DFT-PBEsol run on tetragonal TiNbCN (space group P4/mmm, no. 123) finished: density of electronic states g(E) within roughly 0.2 eV on either side of the Fermi level = 0.389 states/eV per atom, average Fermi velocity = 7.088 10⁵ m/s
DFT-PBEsol run on tetragonal Ir3Rh (100) (space group I4/mmm, no. 139), film thickness 5.7 Å finished: density of electronic states g(E) within roughly 0.2 eV on either side of the Fermi level = 1.310 states/eV per atom
PBE+rVV10L run on MnP-type PtGe (100), film thickness 8.7 Å finished: density of electronic states g(E) within roughly 0.2 eV on either side of the Fermi level = 0.452 states/eV per atom
DFT (r2SCAN) run on La2BiO2 (space group I4/mmm) (remark: doubtful) finished: density of electronic states g(E) within roughly 0.2 eV on either side of the Fermi level = 0.149 states/eV per atom
WC run on RuRhAl2, (110) slab, t ≈ 10 Å, outermost Al atoms replaced with Si finished: density of electronic states g(E) within roughly 0.2 eV on either side of the Fermi level = 0.451 states/eV per atom
DFT (r2SCAN) run on orthorhombic TaNb3N4 (100) (space group Imm2, no. 44), film thickness 7.3 Å finished: density of electronic states g(E) within roughly 0.2 eV on either side of the Fermi level = 0.484 states/eV per atom
DFT (r2SCAN) run on Ni, (0001) slab, thickness: approx. 12 Å finished: density of electronic states g(E) within roughly 0.2 eV on either side of the Fermi level = 1.445 states/eV per atom, spin polarization near the Fermi level = -79.97 %, maximum local spin moment = 0.812 μ_B
DFT-PBE run on CuAl2-type Fe2B finished: density of electronic states g(E) within roughly 0.2 eV on either side of the Fermi level = 0.783 states/eV per atom, spin polarization near the Fermi level = -15.12 %, maximum local spin moment = 1.827 μ_B; vs observed: ordered moment = 1.9 μB (tetragonal CuAl2-type, for Fe)